Simulation summary

Q: What does LDA give for ordered MoSe₁.₂₅S₀.₇₅ in Cm (+1% [010] uniaxial strain) (remark: doubtful)?
A: The electron band mass is 0.69 m0.

Task: estimate the PBE0@PBE result for ordered Cd₀.₅Zn₀.₅SnO₃ in R3 (+1% (0001) biaxial strain, out-of-plane dimension fixed).
Answer: calculated direct band gap 3.577 eV

Q: What does PBEsol give for ordered ScGa₀.₅Al₀.₅O₃ in Cm (-2% [010] uniaxial strain)?
A: The elastic strain energy is 4.025 meV atom⁻¹ and the uniaxial stress σ (positive in tension) is -5.992 GPa.

Task: estimate the PBEsol result for Re₂W in P3̄m1.
Answer: mean density of states in a window of roughly ±0.2 eV centred on EF 0.877 states/eV per atom

Q: What does MACE-MPA-0 (machine-learned potential) give for AlCr₂SbSe₆ in R3?
A: The isotropic shear modulus μ (Hill approximation) is 24.02 GPa, the E_Hill is 60.84 GPa, the second-order elastic constant C11 is 82.43 GPa, the second-order elastic constant C12 is 27.62 GPa, the second-order elastic constant C13 is 24.51 GPa and the second-order elastic constant C33 is 73.71 GPa.

Q: What does MACE-MPA-0 (machine-learned potential) give for Ta₅Zr₂C₇ in C2/m?
A: The heat of formation is -0.8 eV per atom.

Q: What does PET-MAD-S 1.6 (machine-learned potential) give for V₃B₄ in Immm (+1% isotropic strain within the (010) plane)?
A: The V/N is 9 Å^3/atom.
In experiments on unstrained V3B4 (Immm), the volume is 8.62 Å³/atom (295 K, diffraction).

Q: What does EAM (force field) give for Al₆WTi in P4/mmm (-1.6% isotropic strain within the (001) plane) (remark: doubtful: it relaxed to a cell whose proportions differ from the given one's by over 8%; without LO-TO splitting)?
A: The top zone-centre optical mode is 292 1/cm.

Task: estimate the PET-OMAD-S (machine-learned potential) result for Al3PAs2 in P3m1.
Answer: heat of formation -0.5 eV per atom

Q: What does PBE+U give for Sr2NiBi2O6 in Cmce?
A: The net magnetization is 0.0 μB/atom.

Q: What does PBEsol give for ordered WGe₀.₈Si₁.₂ in Cm?
A: The heat of formation is -0.3 eV per atom.

Task: estimate the MACE-MPA-0 (machine-learned potential) result for WCrN₂ in Pmm2.
Answer: V/N 9 Å^3/atom

Task: estimate the r2SCAN result for Li2Cu2NCl in Immm (+1% biaxial strain in the (010) plane) (remark: doubtful).
Answer: harmonic mean of the directional hole effective masses 1.494 m0

Task: estimate the r2SCAN result for In₄GeO₈ in C2/m.
Answer: ρ_calc 6.332 g cm⁻³, mean nearest-neighbor separation 2.006 angstrom, cell length a 12.95 angstrom, b-axis lattice constant 3.239 angstrom, lattice parameter c 10.20 angstrom and cell angle beta (conventional cell) 126.0 °

Q: What does PBE give for ordered ZnS₀.₅Se₀.₂₅Te₀.₂₅ in P3m1 (P3m1 site ordering, fraction of unlike pairs = 20%)?
A: The calculated Eg is 0.4 eV.

Task: estimate the PBEsol result for MnFePdNi5 in Pmm2.
Answer: V/N 11 Å^3/atom

Task: estimate the HSE06@PBE result for ordered Ga₀.₇₅Al₀.₂₅N in Pm (at 20 GPa).
Answer: calculated direct band gap 4.474 eV
Measurements on Ga0.75Al0.25N (alloy, P63mc) find a band gap of 3.95 eV (film, 106 nm, 300 K, spectroscopic ellipsometry).

Q: What does r2SCAN give for Cu₃PS₃ in R3c?
A: The electron band mass is 0.50 m0.

Q: What does PET-OMAD-S (machine-learned potential) give for SrN2 in I4/mmm (remark: without LO-TO splitting)?
A: The top zone-centre optical mode is 1554 1/cm.

Task: estimate the PBEsol result for delta2-molybdenum mononitride (-1% isotropic strain within the (0001) plane).
Answer: out-of-plane strain normal to (0001) 0.625 %

Task: estimate the PBE+D3(BJ) result for ScSb₃Se₄Te₂ in R3m.
Answer: electron band mass 0.39 m0

Q: What does PBEsol give for 2H-aluminum monophosphide?
A: The electron band mass is 0.32 m0.

Q: What does PET-OMAD-S (machine-learned potential) give for InZrHf in Ima2?
A: The isotropic shear modulus μ (Hill approximation) is 53.45 GPa and the E_Hill is 136.8 GPa.

Q: What does GW (G0W0 from PBEsol) give for wurtzite beryllium telluride?
A: The calculated direct band gap is 3.751 eV.
Experiment gives BeTe (F-43m) a smallest direct gap of 4.1 eV (298 K).

Task: estimate the PBEsol result for wurtzite magnesium selenide in P6₃mc.
Answer: ρ_calc 3.279 g cm⁻³, mean nearest-neighbor separation 2.569 angstrom, cell length a 4.220 angstrom, lattice parameter c 6.784 angstrom and mean distance between the magnesium site and the 4 closest atoms 2.571 angstrom
As measured, MgSe (P63mc) has a = 4.145, c = 6.723 Å (hexagonal). As measured, MgSe (rock salt, Fm-3m) has a density of 4.21 g/cm³.

Task: estimate the PBE result for NiPtGeSi in Pmn2₁.
Answer: calculated Eg 0.0 eV

Q: What does bond-order (force field) give for zinc-blende gallium monoarsenide (+3% (001) biaxial strain, out-of-plane dimension fixed) (remark: without LO-TO splitting)?
A: The top zone-centre optical mode is 286 1/cm.
As measured, unstrained GaAs (F-43m) has a highest zone-centre phonon of 269.1 cm⁻¹ (polycrystal, 295 K, micro-Raman).

Q: What does PBE give for SnPbS₂ in P4/mmm (remark: doubtful)?
A: The isotropic shear modulus μ (Hill approximation) is 30.65 GPa, the E_Hill is 77.23 GPa, the second-order elastic constant C11 is 92.16 GPa, the second-order elastic constant C12 is 51.95 GPa, the second-order elastic constant C13 is 16.31 GPa and the second-order elastic constant C33 is 129.5 GPa.

Task: estimate the MS2 result for Sc2Sn2O7 in Fd-3m (at 3 GPa).
Answer: calculated direct band gap 3.245 eV

Q: What does vdW-DF-cx give for Sn₅O₆ in P2₁/c (+3.6% [001] uniaxial strain) (remark: doubtful)?
A: The harmonic mean of the directional hole effective masses is 0.757 m0.

Task: estimate the PBE result for rutile germanium(IV) oxide in P4₂/mnm.
Answer: harmonic mean of the directional hole effective masses 1.344 m0

Q: What does r2SCAN give for Cd3BiNAs2 in P-6m2 (at 3 GPa)?
A: The ΔV/V is -4.527 %.